{"formula": "Ge1 O8 Si3", "sg": "R3m", "xc": "PBE+D3(BJ)", "remark": "doubtful: it includes the strain energy of another functional's geometry", "ΔH_f [eV/atom]": -2.3}
{"formula": "Ge1 Se2 Sn1", "sg": "P4mm", "xc": "r2SCAN+rVV10", "ΔH_f [eV/atom]": -0.1}
{"formula": "Ag1 Cu2 Ni1", "sg": "P2/m", "xc": "PBE", "ΔH_f [eV/atom]": 0.1}
{"formula": "O2 Sn1", "sg": "P3221", "experiment": "O2 Sn1 (tetragonal, P42/mnm): formation enthalpy = -580.7 kJ/mol (298 K)", "xc": "PBE", "ΔH_f [eV/atom]": -1.3}
{"formula": "ZrO2", "sg": "P42/nmc", "experiment": "ZrO2 (phase not stated): formation enthalpy = -1101.3 kJ/mol, or -3.8047 eV/atom (298 K)", "xc": "LDA", "remark": "doubtful: it includes the strain energy of another functional's geometry", "ΔH_f [eV/atom]": -3.9}
{"formula": "Ge4 Ni3 Pd1", "sg": "Pm", "xc": "SCAN", "remark": "doubtful: it includes the strain energy of another functional's geometry", "ΔH_f [eV/atom]": -0.4}
{"formula": "In3ScO6", "sg": "R3", "xc": "SevenNet-l3i5 (machine-learned potential)", "ΔH_f [eV/atom]": -2.0}
{"formula": "GaVC2", "sg": "P3m1", "xc": "rSCAN", "remark": "doubtful: it includes the strain energy of another functional's geometry", "ΔH_f [eV/atom]": 0.4}
{"formula": "SrCaTi2O6", "sg": "Fm-3m", "xc": "RPBE", "ΔH_f [eV/atom]": -2.9}
{"formula": "CsPbI3", "sg": "P4/mbm", "experiment": "CsPbI3 (Pnma): formation enthalpy = -538.9 kJ/mol, or -1.117 eV/atom (solution calorimetry in DMSO)", "xc": "PBE", "remark": "doubtful: it includes the strain energy of another functional's geometry", "ΔH_f [eV/atom]": -1.1}
{"formula": "Mg1 O8 Zn7", "sg": "R3m", "xc": "PBEsol+D3", "ΔH_f [eV/atom]": -1.8}
{"formula": "Hf1 O4 Si1", "sg": "P-4m2", "experiment": "Hf1 O4 Si1 (I41/amd): formation enthalpy = -2050 kJ/mol, or -3.542 eV/atom (powder, 298 K, drop solution calorimetry)", "xc": "LAK", "remark": "doubtful: it includes the strain energy of another functional's geometry", "ΔH_f [eV/atom]": -2.9}